Simulation summary

- monoclinic W3NbSe2Te6 (No. 6): r2SCAN theoretical VBM–CBM gap 0.00 eV
- 4H-silicon carbide (No. 186), external pressure of 7.5 GPa: Tersoff (force field) lowest ω_opt(Γ) (< 0 if imaginary) 216.5 cm⁻¹
- RhCo2Al3 (P-3m1): SevenNet-l3i5 (machine-learned potential) volume 12.3 Å³/atom
- rhombohedral Zn2PF (No. 166): LDA (remark: doubtful: it includes the strain energy of another functional's geometry) E_form -0.67 eV/atom
- orthorhombic OsTeSe (No. 31), fixed FeTeSe cell: PBEsol mean nearest-neighbour (NN) spacing 2.416 angstrom, Os-site bond length averaged over the 6 nearest neighbours 2.453 angstrom
- rhombohedral Co2AgCu2 intermetallic (No. 166): PET-OMat-S (machine-learned potential) E_form 0.16 eV/atom
- trigonal iron cobalt selenide (Fe5CoSe6) (No. 164): MACE-MPA-0 (machine-learned potential) E_form -0.09 eV/atom
- orthorhombic barium tin zirconium oxide (BaSnZr2O6) (No. 63): r2SCAN crystal density 6.013 g/cc, mean nearest-neighbour (NN) spacing 2.193 angstrom, a 8.419 angstrom, unit-cell parameter b 8.310 angstrom, lattice parameter c 8.439 angstrom, Sn-site bond length averaged over the 4 nearest neighbours 2.381 angstrom
- orthorhombic Sn2GeSiO8 (No. 35): HSE06@PBE theoretical direct band gap 2.933 eV
- orthorhombic Ho2SmFe2Ga7 intermetallic (No. 38): PBE a 4.166 angstrom, unit-cell parameter b 4.169 angstrom, lattice parameter c 26.31 angstrom
- La2Ti2O7 (Cmc21), -1% biaxial strain in the (010) plane: SevenNet-l3i5+D3(BJ) (machine-learned potential) (remark: without LO-TO splitting) ω_max(Γ) 791 cm⁻¹
- monoclinic Cd2Sc2InGaO8 (No. 12), (010) plane strained biaxially by -3%: SCAN electron band mass 0.27 m_e
- L12 lanthanum tristannide: PBE bulk modulus K 54 GPa [lab value: bulk modulus = 51.5 GPa (295 K, from elastic constants of the neutron phonon dispersion)]
- trigonal Pb3S2Se (No. 164), (0001) plane strained biaxially by -1%: PET-OMat-S (machine-learned potential) E_strained − E_unstrained 1.135 meV/atom, direction-averaged in-plane stress σip (positive for tension) -0.642 GPa
- rhombohedral cobalt nickel silicide (Co3Ni2Si10) (No. 166), -2.4% equibiaxial strain in (11-20), other strain components zero: PBE mean nearest-neighbour (NN) spacing 2.257 angstrom, d_min(Co–first shell) 2.221 angstrom, longest Co–X distance (X = first-shell neighbor) 2.312 angstrom
- beta-tin silicon: PET-OMat-S (machine-learned potential) volume 15.3 Å³/atom [lab value: Si (Fd-3m): volume = 20.02 Å³/atom (298 K, diffraction)]